DFT results

Calculations on V3Cu (Cmmm) (at 20 GPa) with PBEsol+DMFT yield a largest lasting moment of a d shell in the paramagnet of 0.183 μB, a largest instantaneous moment of a d shell of 1.874 μB and a mass enhancement of the quasiparticles of 1.216.
Calculations on Ca5Pd (P-62m) with optB88-vdW (remark: without LO-TO splitting) yield a highest zone-center phonon frequency of 207 cm-1.
Calculations on WTaRu6 (P-6m2) with GGA-PBEsol yield a volume of 14 Å³/atom.
With rVV10, we obtain for VSnS2Se2 (P-3m1) (+1% biaxial strain in the (0001) plane) a lowest optical phonon at the zone centre (negative if imaginary) of 28.89 cm⁻¹.
Calculations on tetragonal ZrO2 (at 10 GPa) with WC yield a calculated smallest direct gap of 4.130 eV. When ZrO2 (tetragonal, P42/nmc) is measured, the smallest direct gap is 5.87 eV (film, nanostructure, 5 nm layers in Al2O3 nanolaminate, Al2O3 absorption subtracted, optical transmission and reflection).
With r²SCAN, we obtain for Zn2AlBiO6 (R3) (remark: without LO-TO splitting) a highest zone-center phonon frequency of 625 cm-1.
Calculations on ordered PbS0.25Se0.25Te0.5 (R3m) with GGA-PBEsol yield a mean electron effective mass of 0.12 m_e.
With LDA, we obtain for 4H-SiC (P6_3mc) (+2.4% uniaxial strain along [11-20]) a volume of 10 Å³/atom. Experiment gives unstrained SiC (24-layer polytype, R3m) a volume of 10.37 Å³/atom (diffraction).
Calculations on Zr3Mo (Immm) with EAM (force field) yield a volume of 21 Å³/atom.
Calculations on MgB2GeO6 (R-3) with HSE yield a calculated smallest direct gap of 6.741 eV.
With MS2, we obtain for ZrPdCuSn (F-43m) a density of states within about 0.2 eV of the Fermi level of 0.347 states/eV per atom and a mean Fermi velocity of 6.586 10⁵ m/s.
With GW (G0W0@r²SCAN), we obtain for CaAgI2Br (C2) a calculated smallest direct gap of 4.602 eV.
Calculations on CsHO (Cmc2_1) (-3% biaxial strain in the (001) plane) with r²SCAN+D3(BJ) yield a volume of 18 Å³/atom.
Calculations on ordered In0.2Al0.8As0.2P0.2Sb0.6 (Cm) with PET-OMat-S (machine-learned potential) yield a shear modulus (Hill average) of 29.33 GPa, a Young's modulus (Hill average) of 74.40 GPa, a highest zone-centre vibration of the computed cell of 386.9 cm⁻¹, an energy of mixing from InAl4As2Sb3 and InAl4P2Sb3 in the Cm structure of 0.520 meV/atom, a Poisson's ratio (Hill average) of 0.268 and a Vickers hardness (empirical estimate) of 4.429 GPa.
With vdW-DF3-opt1, we obtain for NiCuAl (Cmcm) (-2.4% biaxial strain in the (010) plane) a density of states within about 0.2 eV of the Fermi level of 0.277 states/eV per atom, an energy relative to the unstrained cell of 14.16 meV/atom and a mean in-plane stress, positive in tension of -8.067 GPa.
With HSE12, we obtain for Bi3SbIn4O12 (Pm) an energy of mixing from BiInO3 and SbInO3 in the Pnma structure of 3.092 meV/atom.